DFT results

PET-MAD-S 1.6 (machine-learned potential) gives AgAl [P-6m2] a cell volume per atom of 16.5 A^3/atom. Measurements on AgAl (R-3m) find a volume of 17.18 Å³/atom (diffraction).